With MACE-MPA-0 (machine-learned potential), we obtain for Ba4NaO12Ta3 [Im-3m, No. 229] a volume of 14.7 Å³ per atom.
With PBEsol, we obtain for CGa2V6 [I4/mmm, No. 139] (under biaxial strain of -0.75% in the (100) plane) a volume of 12.6 Å³ per atom.
With PET-OMAD-S+D3(BJ) (machine-learned potential), we obtain for carbon disulfide (CS2) [Cmce, No. 64] (remark: doubtful: it relaxed to a cell whose proportions differ from the given one's by over 8%) a volume of 22.7 Å³ per atom.
Calculations on SeSn3Te2 [P-3m1, No. 164] with r2SCAN+rVV10 yield a volume of 30.1 Å³ per atom.
With PBEsol, we obtain for scheelite-type yttrium orthovanadate [I41/a, No. 88] (6 GPa) a volume of 11.2 Å³ per atom. In the lab, YVO4 (I41/amd) at ambient pressure shows a volume of 13.28 Å³/atom (diffraction).
With PBEsol, we obtain for Cr5Ir [P4/mmm, No. 123] (4 GPa) a volume of 11.5 Å³ per atom.
Calculations on Ge2Pd2U [I4/mmm, No. 139] with r²SCAN (remark: not the ground state; doubtful) yield a volume of 18.5 Å³ per atom.
With r²SCAN, we obtain for GePbSn2 [I-42d, No. 122] (uniaxial [001] strain of -0.75%) a volume of 33.2 Å³ per atom.